{"compound": "SrB2S4", "space_group": "R-3", "method": "r2SCAN+rVV10", "magnetic moment per atom [Bohr magnetons per atom]": 0.00}
{"compound": "Sc4Rh3Cu", "space_group": "Im-3m", "method": "DFT (r2SCAN)", "magnetic moment per atom [Bohr magnetons per atom]": 0.00}
{"compound": "Y4Zr3O12", "space_group": "P-1", "method": "hybrid DFT (HSE06)", "magnetic moment per atom [Bohr magnetons per atom]": 0.00}
{"compound": "PdSbO4", "space_group": "I41md", "method": "DFT (r2SCAN)", "magnetic moment per atom [Bohr magnetons per atom]": 0.17}
{"compound": "Au10In3", "space_group": "P63/m", "method": "DFT (r2SCAN)", "magnetic moment per atom [Bohr magnetons per atom]": 0.00}
{"compound": "Gd3RuO7", "space_group": "Cmc21", "method": "DFT (r2SCAN)", "remark": "the magnetic order is undecided", "magnetic moment per atom [Bohr magnetons per atom]": 0.64}
{"compound": "OsNb8Mo3O32", "space_group": "P1", "method": "DFT (r2SCAN)", "magnetic moment per atom [Bohr magnetons per atom]": 0.00}
{"compound": "orthorhombic KH2AsO4", "method": "r2SCAN+rVV10", "magnetic moment per atom [Bohr magnetons per atom]": 0.00}
{"compound": "orthorhombic FeGaO3", "space_group": "Pna21", "method": "r2SCAN+U", "magnetic moment per atom [Bohr magnetons per atom]": 0.00, "experimental value": "saturation moment per atom 0.09 μB (orthorhombic Pc2_1n, ceramic, 5 K, vibrating sample magnetometry)"}
{"compound": "Sr2PBr", "space_group": "R-3m", "method": "r2SCAN+rVV10", "magnetic moment per atom [Bohr magnetons per atom]": 0.00}
{"compound": "CrTi2F9", "space_group": "Cm", "method": "r2SCAN+U", "magnetic moment per atom [Bohr magnetons per atom]": 0.08}
{"compound": "NiMnP2O7", "space_group": "C2", "method": "hybrid DFT (HSE06)", "magnetic moment per atom [Bohr magnetons per atom]": 0.00}
{"compound": "TbCoSi", "space_group": "P4/nmm", "method": "DFT (r2SCAN)", "remark": "4f moments left out", "magnetic moment per atom [Bohr magnetons per atom]": 0.00}
{"compound": "SrCuHf7O16", "space_group": "P1", "method": "PBE0", "remark": "the magnetic order is undecided", "magnetic moment per atom [Bohr magnetons per atom]": 0.04}
{"compound": "Y8FeNi7Bi8", "space_group": "F-43m", "method": "DFT (r2SCAN)", "remark": "the magnetic order is undecided", "magnetic moment per atom [Bohr magnetons per atom]": 0.08}
{"compound": "CsNd2CuSe4", "space_group": "Cmcm", "method": "DFT (r2SCAN)", "remark": "4f moments left out", "magnetic moment per atom [Bohr magnetons per atom]": 0.00}
{"compound": "Fe3Co3Ge2", "space_group": "Pmmm", "method": "DFT (r2SCAN)", "magnetic moment per atom [Bohr magnetons per atom]": 1.43}
{"compound": "Y4Pb2C", "space_group": "I4/mmm", "method": "DFT (r2SCAN)", "magnetic moment per atom [Bohr magnetons per atom]": 0.00}
{"compound": "Cu2MgSiSe2S2", "space_group": "C2", "method": "r2SCAN+rVV10", "magnetic moment per atom [Bohr magnetons per atom]": 0.00}
{"compound": "Ti2Pd5Ag4Pb", "space_group": "P4/mmm", "method": "DFT (r2SCAN)", "magnetic moment per atom [Bohr magnetons per atom]": 0.00}
{"compound": "Ca2AgSn2", "space_group": "C2/m", "method": "DFT (r2SCAN)", "magnetic moment per atom [Bohr magnetons per atom]": 0.00}
{"compound": "A-site-ordered perovskite CaCu3Ti4O12", "method": "DFT (PBEsol)", "magnetic moment per atom [Bohr magnetons per atom]": 0.00}
{"compound": "hexagonal CoO", "method": "r2SCAN+U", "magnetic moment per atom [Bohr magnetons per atom]": 0.00}
{"compound": "Sc12Al11SbN24", "space_group": "Pm", "method": "hybrid DFT (HSE06)", "magnetic moment per atom [Bohr magnetons per atom]": 0.00}
{"compound": "TlSnTe2", "space_group": "P-3m1", "method": "r2SCAN+rVV10", "magnetic moment per atom [Bohr magnetons per atom]": 0.00}
{"compound": "Sr2FeN2", "space_group": "P-1", "method": "DFT (r2SCAN)", "remark": "the magnetic order is undecided", "magnetic moment per atom [Bohr magnetons per atom]": 0.08}
{"compound": "CoPt3", "space_group": "Pm-3m", "method": "r2SCAN+rVV10", "magnetic moment per atom [Bohr magnetons per atom]": 0.77, "experimental value": "saturation moment per atom 0.61 μB"}
{"compound": "Cu2GeS3", "space_group": "Imm2", "method": "hybrid DFT (HSE06)", "magnetic moment per atom [Bohr magnetons per atom]": 0.00}
{"compound": "Co8NbRh15S32", "space_group": "Cm", "method": "DFT (r2SCAN)", "magnetic moment per atom [Bohr magnetons per atom]": 0.03}
{"compound": "Hf3Te4", "space_group": "P63/m", "method": "DFT (r2SCAN)", "magnetic moment per atom [Bohr magnetons per atom]": 0.00}
{"compound": "Ba2Zr2Si3O12", "space_group": "P213", "method": "DFT (r2SCAN)", "magnetic moment per atom [Bohr magnetons per atom]": 0.00}
{"compound": "Zr2O", "space_group": "P-31m", "method": "r2SCAN+rVV10", "magnetic moment per atom [Bohr magnetons per atom]": 0.00}